Simulation summary

* orthorhombic zinc monoarsenide, [010] axis strained uniaxially by +2.4%: DFT-HSE06 (remark: doubtful: the k-points may have missed a band edge, or a crossing of bands) theoretical minimum vertical band gap 1.161 eV
* wurtzite cadmium(II) sulfide (P6$_3$mc): PBEsol0 theoretical minimum vertical band gap 2.434 eV [lab value: band gap = 2.4 eV (greenockite)]
* cubic barium tin oxide (Pm$\bar{3}$m): PBE0@PBE theoretical minimum vertical band gap 3.141 eV [lab value: smallest direct gap = 3.1 eV (cubic perovskite, single crystal, optical transmission)]
* K4ZnP2 (C2221): TPSS theoretical minimum vertical band gap 1.374 eV
* wolframite-type scandium tantalate: DFT-PBE theoretical minimum vertical band gap 4.087 eV
* ReO3-type tungstic oxide, ε$_{biax}$ = +1% in the (001) plane: DFT-PBEsol theoretical minimum vertical band gap 1.533 eV [lab value: unstrained WO3 (P21/c): smallest direct gap = 3.5 eV (direct optical gap, photoelectrochemical)]
* cubic silver tantalate: DFT-PBEsol theoretical minimum vertical band gap 2.149 eV
* Pb$_2$SeTe (P3m1): RPBE theoretical minimum vertical band gap 1.383 eV [lab value: PbSe0.5Te0.5 (alloy, Fm-3m): band gap = 0.3 eV (300 K, optical gap)]
* Cd$_4$S$_3$Se (P3m1), ε$_{biax}$ = -1% in the (0001) plane: B3LYP theoretical minimum vertical band gap 1.857 eV
* cubic Ba2BiTaO6 (Fm-3m), +2% uniaxial strain along [001], other dimensions held: DFT-PBE theoretical minimum vertical band gap 2.699 eV [lab value: Ba2BiTaO6 (R-3): band gap = 3.2 eV (film, 40 nm, optical absorption)]
* HfO$_4$Zr (P$\bar{4}$m2), ε$_{biax}$ = +1% in the (001) plane: DFT-PBE theoretical minimum vertical band gap 4.183 eV
* Cd$_2$SeTe (P$\bar{4}$m2): BLYP theoretical minimum vertical band gap 0.228 eV
* SbScSeTe$_2$, ultrathin sheet, biaxial in-plane strain ε = +4%: DFT (LDA) theoretical minimum vertical band gap 1.093 eV
* InN$_4$ScY$_2$ (I$\bar{4}$m2): DFT-PBEsol theoretical minimum vertical band gap 0.702 eV
* Hf$_3$Se$_{10}$Zr$_2$ (P$\bar{3}$m1), ε$_{biax}$ = -0.5% in the (0001) plane: HSE06@PBE theoretical minimum vertical band gap 2.055 eV
* CdSSeZn (Pm), [010] axis strained uniaxially by -2%: DFT-PBEsol theoretical minimum vertical band gap 0.731 eV [lab value: Cd0.5Zn0.5S0.5Se0.5 (wurtzite, P63mc): band gap = 2.43 eV (film, 300 K, optical transmission)]
* O$_6$Pb$_2$SnTi (P4/mmm): PBE0 theoretical minimum vertical band gap 3.783 eV
* GeP$_2$Si (P3m1): DFT-HSE06 theoretical minimum vertical band gap 1.835 eV
* AlGa$_2$InO$_6$ (Cm), ε$_{biax}$ = +0.75% in the (010) plane: optB88-vdW theoretical minimum vertical band gap 1.922 eV
* cassiterite (stannic oxide): DFT-HSE06 theoretical minimum vertical band gap 2.303 eV [lab value: band gap = 3.6 eV (n-type)]
* B4 magnesia, 3 GPa: HSE06@PBE theoretical minimum vertical band gap 5.132 eV [lab value: MgO (NaCl type, Fm-3m) at ambient pressure: band gap = 8.0 eV]
* Au$_4$FN (P$\bar{4}$3m), 2.5 GPa: B3LYP theoretical minimum vertical band gap 1.147 eV
* SiGe (Cm), +2.4% biaxial strain in the (001) plane: PBE0@PBE theoretical minimum vertical band gap 1.721 eV
* AsBrNaY (R3m), ε$_{biax}$ = +1% in the (0001) plane: WC theoretical minimum vertical band gap 2.126 eV
* potassium tantalum oxide (Pm$\bar{3}$m), -3.6% biaxial strain in (001), no Poisson relaxation: GW (G0W0@LDA) theoretical minimum vertical band gap 4.454 eV [lab value: unstrained KTaO3 (Pm-3m): smallest direct gap = 4.35 eV (single crystal, spectroscopic ellipsometry)]
* Zr2GeSiO8 (I-4): DFT (LDA) theoretical minimum vertical band gap 4.189 eV
* NaAuC2N2 (R-3), at 10 GPa: r2SCAN+rVV10 theoretical minimum vertical band gap 0.255 eV
* platinum diselenide, ultrathin sheet, biaxial in-plane strain ε = +0.75%: DFT-PBEsol theoretical minimum vertical band gap 1.486 eV
* SnTe, sheet: HSE06@PBE theoretical minimum vertical band gap 0.895 eV
* CaO$_2$Zn (C2/m): DFT-PBEsol theoretical minimum vertical band gap 2.900 eV
* AsGaInP (R3m): DFT-HSE06 theoretical minimum vertical band gap 1.184 eV
* Hf$_3$O$_8$Zr (C222), fixed ZrTi$_3$O$_8$ cell: DFT-PBEsol theoretical minimum vertical band gap 4.414 eV